Calculated properties

| crystal | space group | case | experiment | theory | remark | result |
|---|---|---|---|---|---|---|
| Co1 Pd1 | R-3m, rhombohedral | - | Co1 Pd1 (alloy, Fm-3m): saturation moment per atom 1.165 μB (magnetic induction) | LDA | not the ground state | total magnetic moment per atom 0.00 Bohr magnetons per atom |
| alpha′-Ag3In | Pm-3m | - | - | rSCAN | - | average electron speed at the Fermi level 12.88 10⁵ m/s |
| WSe3 | P4/nmm | - | - | r²SCAN | doubtful | DOS near EF (about ±0.2 eV) 0.289 states/eV per atom |
| sphalerite (zinc sulfide) | - | uniaxial strain ∥ [110]: +0.5% | - | PET-MAD-S 1.6 (machine-learned potential) | - | strain energy 0.149 meV per atom; σ_uniaxial (tensile > 0) 0.476 GPa |
| In2B5AlN8 | P3m1 | -1% biaxial strain in the (0001) plane | - | MACE-MPA-0 (machine-learned potential) | - | strain energy 1.760 meV per atom; ⟨σ∥⟩ (tension positive) -3.222 GPa |
| Ni1 Pd1 Ru1 Si6 | Imm2, orthorhombic | - | - | r²SCAN | - | computed band gap 0.00 eV |
| C1 Nb2 S1 | Imm2, orthorhombic | - | C1 Nb2 S1 (Tm2SC type): band gap 0 eV (a metal, no gap) | HSE | - | computed band gap 0.00 eV |
| In1 N2 Y1 | P4/mmm, tetragonal | - | - | PET-MAD-S 1.6 (machine-learned potential) | without LO-TO splitting | highest phonon wavenumber at q = 0 (without LO–TO splitting) 462 cm⁻¹ |
| ordered Sn₀.₅Ge₀.₅Se | Pm, monoclinic | [001]–[010] shear strain: +2.4% | - | PET-OMAD-S (machine-learned potential) | - | strain energy 0.533 meV per atom; σ_shear 0.276 GPa |
| boron phosphide | F-43m, cubic | lattice parameters set to BAs values | BP (F-43m): smallest direct gap 4.25 eV (film, photo- and electroreflectance) | GW (G0W0@PBE) | - | computed lowest direct bandgap 4.101 eV |
| CuPt-ordered Ga2PAs | R3m | - | - | GGA-PBE | - | formation enthalpy -0.38 eV atom⁻¹ |
| WMoSeS2Te | - | sheet | - | GGA-PBE | - | computed band gap 1.41 eV |
| Ga2 In1 N3 | Imm2, orthorhombic | - | - | r²SCAN | without LO-TO splitting | highest phonon wavenumber at q = 0 (without LO–TO splitting) 665 cm⁻¹ |
| As1 Ba1 Cd1 F1 | P4/nmm, tetragonal | lattice parameters set to BaCdSbF values | - | GGA-PBEsol | - | mh* (harmonic average over directions) 0.337 m0 |
| Bi1 Ga1 In2 Sb2 | Cm, monoclinic | - | - | GGA-PBE | without LO-TO splitting | highest phonon wavenumber at q = 0 (without LO–TO splitting) 192 cm⁻¹ |
| CaCl2-type calcium bromide | - | uniaxial strain ∥ [010]: +1% | - | GW (G0W0@LDA) | - | computed lowest direct bandgap 6.783 eV |
| NiCu3Al6 | P3m1 | - | - | GGA-PBE | - | cell volume per atom 14.7 Å3/atom |
| Ge3Si | P-6m2 | - | - | GFN1-xTB (tight binding) | - | K0 73 GPa |
| Cd1 Li6 O4 | P4₂/nmc, tetragonal | lattice parameters set to Li₆ZnO₄ values | - | HSE | - | computed band gap 4.76 eV |
| S4 V1 Zr1 | P-6m2, hexagonal | +0.5% biaxial strain parallel to (0001) | - | PBE+D3(BJ) | - | DOS near EF (about ±0.2 eV) 0.340 states/eV per atom; spin polarisation near the Fermi level -52.03 %; highest spin moment of any atom 0.731 Bohr magnetons; strain energy 0.585 meV per atom; ⟨σ∥⟩ (tension positive) 0.969 GPa |
| Hf1 Nb2 O9 Pb3 | Cmmm, orthorhombic | under an applied pressure of 6 GPa | - | GGA-PBEsol | - | cell volume per atom 13.0 Å3/atom |
| MgZnAsCl | - | sheet, +1% biaxial strain in its plane | - | PBE+U | doubtful | electron affinity (EA) 3.91 eV |
| ordered Ba₀.₅Sr₀.₅Hf₀.₅Ti₀.₅O₃ | Pmmm, orthorhombic | +1.5% uniaxial deformation along [001], cell otherwise fixed | - | GGA-PBEsol | - | strain energy 3.002 meV per atom; σ_uniaxial (tensile > 0) 4.843 GPa |
| germanium-I | - | - | Knoop hardness 7.65 GPa, longitudinal speed of sound 5.41 km/s, transverse speed of sound 3.18 km/s (298 K, quasi-isotropic), Debye temperature 374 K (compiled low-temperature limit) | GFN1-xTB (tight binding) | - | HV (empirical estimate) 4.986 GPa; aggregate compressional wave velocity VP 4.789 km/s; S-wave velocity of the polycrystalline material 2.584 km/s; θD from the mean sound velocity 296.1 K |